Computed values

TiHfPbBaS6 (space group P21/m, #11); HSE06; calculated least direct gap: 1.38 eV
ThAlGa3BaN6 (space group P1, #1); HSE06; calculated least direct gap: 3.40 eV
BaTeF6 (space group P212121, #19); HSE06; calculated least direct gap: 6.23 eV
AlBe3PSe3 (space group Pmn21, #31); HSE06; calculated least direct gap: 2.55 eV; calculated band gap with spin-orbit coupling: 2.54 eV; density: 3.72 g/cm³; energy above competing phases: 23 meV/atom
NaSiB6 (space group Cmce); HSE06; calculated least direct gap: 3.22 eV
nickel chlorate (space group P21, #4); r2SCAN+U; calculated least direct gap: 3.97 eV
Tl4Te3O9 (space group R3, #146); HSE06; calculated least direct gap: 3.52 eV; calculated band gap with spin-orbit coupling: 3.33 eV; density: 6.59 g/cm³; energy above competing phases: 40 meV/atom
ScZn2CuO4 (space group P-3m1, #164); HSE06; calculated least direct gap: 3.49 eV
MgIn2GeN4 (space group Pc); r2SCANh; calculated least direct gap: 2.07 eV; calculated band gap with spin-orbit coupling: 2.07 eV; density: 5.92 g/cm³; energy above competing phases: 12 meV/atom
KOCN (space group R3m); HSE06; calculated least direct gap: 6.04 eV
Sn2Zn3P4Te (space group F222, #22); HSE06; calculated least direct gap: 1.48 eV
In3S4 (space group Cm, #8); HSE06; calculated least direct gap: 2.20 eV
Cu4GeO4 (space group I41/a, #88); r2SCAN+U; calculated least direct gap: 1.01 eV
NiKF5 (space group P212121, #19); HSE06; calculated least direct gap: 3.38 eV
In5CuSe8 (space group P-42m, #111); r2SCAN+rVV10; calculated least direct gap: 0.48 eV [lab value: In5CuSe8 (P-42m): band gap 1.32 eV (film)]
ZnPt2O5 (space group Pmn21); HSE06; calculated least direct gap: 1.91 eV; density: 10.27 g/cm³; energy above competing phases: 28 meV/atom
MgBaTe2O7 (space group Ama2, #40); HSE06; calculated least direct gap: 3.89 eV
Al5La3O12 garnet; HSE06; calculated least direct gap: 5.24 eV; density: 5.21 g/cm³; energy above competing phases: 55 meV/atom
aluminum tantalate (space group I41md, #109); HSE06; calculated least direct gap: 4.31 eV
CuZnAuGeTe4 (space group I-4); HSE06+D3; calculated least direct gap: 0.79 eV; density: 6.94 g/cm³; energy above competing phases: 27 meV/atom
Nb3ScO6 (space group P6322, #182); HSE06; calculated least direct gap: 2.05 eV
In2SbP (space group I-42d); HSE06; calculated least direct gap: 0.76 eV
Ti2Mg2XeF14 (space group P-1, #2); HSE06; calculated least direct gap: 4.93 eV
strontium metaborate (space group Pccn, #56); r2SCAN0; calculated least direct gap: 8.43 eV; density: 3.65 g/cm³
SnONH (space group R3m, #160); HSE06+D3; calculated least direct gap: 3.58 eV; density: 5.64 g/cm³; energy above competing phases: 78 meV/atom
potassium cyanamide (space group C2/m, #12); HSE06; calculated least direct gap: 4.62 eV
ScSbS3 (space group P21/m, #11); HSE06; calculated least direct gap: 1.71 eV
LaO(O2) (space group Cmcm); HSE06; calculated least direct gap: 1.46 eV
SnPtS (space group P213, #198); HSE06; calculated least direct gap: 1.48 eV; density: 9.97 g/cm³; energy above competing phases: -83 meV/atom [lab value: SnPtS (orthorhombic): density 10.06 g/cm³ (X-ray density)]
Si2P2Se (space group Imm2, #44); r2SCANh; calculated least direct gap: 1.66 eV; density: 3.09 g/cm³; energy above competing phases: 27 meV/atom
Al2CaSiS6 (space group P4/ncc, #130); HSE06; calculated least direct gap: 4.33 eV
Ga3Cd2Sr3KGe18 (space group R3, #146); HSE06; calculated least direct gap: 0.49 eV